Simulation summary

Mg2Zn2S3Se (Pm), -1.6% uniaxial strain along [010] by PBEsol => average volume per atom 21.5 Å^3/atom
vanadium aluminium carbide MAX phase (No. 194), under uniaxial strain of +1.5% in the [1-100] direction by PBEsol => average volume per atom 11.8 Å^3/atom
orthorhombic WTiO5 (No. 38) by MACE-MPA-0 (machine-learned potential) => average volume per atom 13.6 Å^3/atom
orthorhombic tin monotelluride (No. 62) by r2SCAN+rVV10 => average volume per atom 32.3 Å^3/atom; vs experiment: SnTe (Fm-3m): volume = 31.11 Å³/atom (diffraction)
monoclinic iodine(I) chloride (No. 8) by r2SCAN+D3(BJ) => average volume per atom 37.3 Å^3/atom; vs experiment: ICl (P21/c): volume = 35.72 Å³/atom (diffraction)
TaBSe (R-3m) by BEEF-vdW => average volume per atom 15.9 Å^3/atom
Al4SbBi3 (P-43m) by PET-OMAD-S (machine-learned potential) => average volume per atom 31.3 Å^3/atom
stannite-type copper zinc tin selenide, biaxial ε∥ = -2%, (110) plane by PBEsol => average volume per atom 22.1 Å^3/atom; vs experiment: unstrained Cu2ZnSnSe4 (I-42m): volume = 22.93 Å³/atom (diffraction)
orthorhombic AlAuInCa (No. 36) by r2SCAN => average volume per atom 21.7 Å^3/atom
hexagonal Au3W (No. 194) by r2SCAN+rVV10 => average volume per atom 16.8 Å^3/atom
monoclinic FeMn2 (No. 15) by HSE06 => average volume per atom 10.0 Å^3/atom
monoclinic W2Nb2CN3 (No. 6) by SevenNet-l3i5 (machine-learned potential) => average volume per atom 10.8 Å^3/atom
orthorhombic VCu2CsS4 (No. 40) by PBEsol => average volume per atom 23.2 Å^3/atom
orthorhombic AlGaBP3 (No. 20) by PET-MAD-S 1.6 (machine-learned potential) => average volume per atom 17.0 Å^3/atom
orthorhombic GaInNSb (No. 31) by r2SCAN => average volume per atom 21.2 Å^3/atom
hexagonal LaHBrI (No. 186) by r2SCAN+rVV10 => average volume per atom 27.6 Å^3/atom
trigonal PbBe2S3 (No. 164) by WC => average volume per atom 16.0 Å^3/atom
hexagonal barium aluminum oxide (No. 182), under uniaxial strain of -0.75% in the [1-100] direction by PBEsol => average volume per atom 14.7 Å^3/atom; vs experiment: unstrained BaAl2O4 (P6322): volume = 14.88 Å³/atom (diffraction)
monoclinic NbTaCS2 (No. 12) by HSE06+D3(BJ) => average volume per atom 14.9 Å^3/atom
cubic niobium(II) oxide (No. 221), P = 7.5 GPa by PET-OMAD-S (machine-learned potential) => average volume per atom 11.9 Å^3/atom; vs experiment: NbO (Pm-3m) at ambient pressure: volume = 12.44 Å³/atom (diffraction)
trigonal BaSbAsO6 (No. 149), P = 4 GPa by r2SCAN => average volume per atom 14.2 Å^3/atom
tetragonal Co6WTa (No. 123) by PBEsol => average volume per atom 11.4 Å^3/atom
rhombohedral NiPt (No. 166) by r2SCAN+rVV10 => average volume per atom 13.2 Å^3/atom
trigonal TlLiS (No. 156) by r2SCAN => average volume per atom 24.6 Å^3/atom